## Cd<sub>2</sub>SSe (Cm), biaxial ε<sub>∥</sub> = +1%, (100) plane
r2SCAN meta-GGA results
computed E<sub>g</sub> (direct): 1.171 eV

## Ga<sub>3</sub>P<sub>2</sub>Sb (P3m1)
DFT (PBEsol) results
average volume per atom: 22.8 Å^3/atom

## Ge<sub>2</sub>Si<sub>2</sub>TiV (F222)
DFT (PBEsol) results
average volume per atom: 14.0 Å^3/atom

## Cl<sub>2</sub>Ti (Fm-3m)
DFT (PBE) results
average volume per atom: 20.4 Å^3/atom

## zinc-blende InAs (F-43m), +2% uniaxial strain along [111]
DFT (PBEsol) results
remark: without LO-TO splitting
highest-frequency Γ mode without LO–TO splitting: 207 cm^-1
expt.: unstrained InAs (F-43m): highest zone-centre phonon = 215 cm⁻¹ (polycrystal, far-infrared reflectivity)

## GaAl3N4 (Pm), -2% biaxial strain in the (010) plane
r2SCAN meta-GGA results
average volume per atom: 10.4 Å^3/atom

## O<sub>6</sub>TiZn<sub>2</sub>Zr (R3)
mBJ results
computed E<sub>g</sub> (direct): 3.638 eV

## HfSrTe<sub>6</sub>, 2D sheet, both in-plane lattice constants changed by +1%
DFT (PBEsol) results
DOS within ~0.2 eV of E<sub>F</sub>: 0.392 states/eV per atom
ΔE vs. the undeformed cell: 2.829 meV/atom
mean normal membrane stress (tension positive): 1.884 N/m

## stage-1 C<sub>8</sub>Rb, ε_[010] = -1.5%, uniaxial
r2SCAN meta-GGA results
remark: doubtful
DOS within ~0.4 eV of E<sub>F</sub>: 0.174 states/eV per atom

## Mo<sub>3</sub>NbS<sub>8</sub> (Imm2), biaxial ε<sub>∥</sub> = +0.5%, (001) plane
PBE+D3(BJ) results
average volume per atom: 17.6 Å^3/atom

## Sn3SiSe8 (P-3m1)
LAK results
effective mass of electrons: 0.40 m0

## O<sub>6</sub>Sn<sub>2</sub>TiZr (P4/mmm)
SevenNet-0 (machine-learned potential) results
remark: without LO-TO splitting
highest-frequency Γ mode without LO–TO splitting: 733 cm^-1

## SrLa (R-3m)
DFT-LDA results
DOS within ~0.2 eV of E<sub>F</sub>: 1.551 states/eV per atom
Fermi-surface average of v<sub>F</sub>: 2.705 10⁵ m/s
relative energy E<sub>rel</sub> (reference: Cmmm structure): -30.71 meV/atom

## Ba<sub>2</sub>O<sub>6</sub>SnZr (P4/mmm), under 8 GPa
r2SCAN meta-GGA results
lattice parameter a: 4.119 Å
length of lattice vector c: 8.181 Å
calculated density: 6.945 g/cm3
⟨d<sub>NN</sub>⟩: 2.213 Å
mean distance between the barium site and the 12 closest atoms: 2.906 Å

## BeBrCl (Pbam), -3% strain along [001], no Poisson relaxation
PBE+D3(BJ) results
lowest optical phonon frequency at Γ (imaginary shown as negative): 36.20 cm^-1
average high-frequency dielectric constant: 2.914
long-wavelength refractive index n<sub>∞</sub> averaged over polarisation directions: 1.707

## AsGeSbSe<sub>4</sub> (R3m)
vdW-DF-C09 results
remark: doubtful
DOS within ~0.2 eV of E<sub>F</sub>: 0.266 states/eV per atom

## cuprite-type Ag<sub>2</sub>O, under 2 GPa
r2SCAN meta-GGA results
lattice parameter a: 4.718 Å
calculated density: 7.328 g/cm3
⟨d<sub>NN</sub>⟩: 2.043 Å
expt.: Ag2O (Pn-3m) at ambient pressure: density = 7200 kg/m³; Ag2O (cuprite, Pn-3m) at ambient pressure: a = 4.72 Å

## CdPbTe<sub>2</sub> (R-3m), biaxial ε<sub>∥</sub> = +0.5%, (0001) plane
DFT (PBE) results
remark: doubtful
DOS within ~0.2 eV of E<sub>F</sub>: 0.093 states/eV per atom

## Ag<sub>6</sub>AlZn (P4/mmm)
DFT (PBE) results
remark: doubtful: the k-mesh, or the interpolation on it, may be too coarse
DOS within ~0.2 eV of E<sub>F</sub>: 0.310 states/eV per atom

## NaCl-type CHf, biaxial ε<sub>∥</sub> = -0.5%, (001) plane
SevenNet-0 (machine-learned potential) results
average volume per atom: 12.5 Å^3/atom

## As<sub>3</sub>Ga<sub>2</sub>In<sub>4</sub>P<sub>3</sub> (Cm), biaxial ε<sub>∥</sub> = -1.5%, (001) plane
DFT (PBEsol) results
remark: doubtful: the gap is so narrow that the bands may be inverted
effective mass of electrons: 0.03 m0

## double perovskite Ba<sub>2</sub>NbO<sub>6</sub>Sc, biaxial ε<sub>∥</sub> = -0.8%, (001) plane
DFT (PBEsol) results
calculated density: 6.216 g/cm3
⟨d<sub>NN</sub>⟩: 2.173 Å
minimum first-shell coordination distance d<sub>min</sub> of Sc: 2.082 Å
longest Sc–X distance (X = first-shell neighbor): 2.118 Å
(001) out-of-plane strain: 0.488 %

## CoCr<sub>2</sub>O<sub>4</sub> (F-43m)
DFT (PBE) results
largest local spin magnetic moment μ<sub>spin</sub>: 2.816 Bohr magnetons

## CoOPdSe (R3m), ε_[0001] = -1.5%, uniaxial
DFT (PBEsol) results
mean lateral strain ε<sub>lat</sub>: 0.747 %

## GaInNSb (P3m1)
DFT (PBE) results
calculated density: 5.924 g/cm3
⟨d<sub>NN</sub>⟩: 2.214 Å
lattice parameter a: 3.941 Å
length of lattice vector c: 6.674 Å
mean distance between the nitrogen site and the 4 closest atoms: 2.243 Å

## RuCo2 (Amm2)
DFT-LDA results
lattice parameter a: 3.967 Å
b lattice parameter: 2.544 Å
length of lattice vector c: 13.06 Å
calculated density: 11.04 g/cm3
⟨d<sub>NN</sub>⟩: 2.449 Å

## As<sub>3</sub>BiCa<sub>3</sub>P<sub>2</sub>Zn<sub>6</sub> (P31m)
HSEsol results
computed band gap: 1.05 eV

## CdO<sub>4</sub>Sn<sub>2</sub>Zn (P4/mmm)
optB88-vdW results
average volume per atom: 14.6 Å^3/atom

## Mg<sub>4</sub>SSe<sub>3</sub> (Pm-3m), [001], [110] shear strain component = +3.6%
rev-vdW-DF2 results
ΔE vs. the undeformed cell: 3.785 meV/atom
τ: 1.709 GPa

## MoSe<sub>4</sub>Ti (P-6m2), +2% strain along [0001], no Poisson relaxation
PBE+D3(BJ) results
remark: doubtful
DOS within ~0.2 eV of E<sub>F</sub>: 0.216 states/eV per atom

## Ge<sub>3</sub>Ti<sub>3</sub>V<sub>2</sub> (P6<sub>3</sub>/mcm), ε_[0001] = -1.6%, uniaxial
r2SCAN meta-GGA results
lattice parameter a: 7.443 Å
length of lattice vector c: 4.952 Å
calculated density: 6.479 g/cm3
⟨d<sub>NN</sub>⟩: 2.546 Å
minimum first-shell coordination distance d<sub>min</sub> of V: 2.476 Å
longest V–X distance (X = first-shell neighbor): 2.601 Å

## Al<sub>3</sub>BiO<sub>6</sub> (R3)
MACE-MPA-0 (machine-learned potential) results
Voigt–Reuss–Hill shear modulus: 83.53 GPa
E<sub>VRH</sub>: 215.5 GPa
stiffness matrix element C11: 320.0 GPa
stiffness matrix element C12: 132.9 GPa
stiffness matrix element C13: 84.98 GPa
stiffness matrix element C33: 298.9 GPa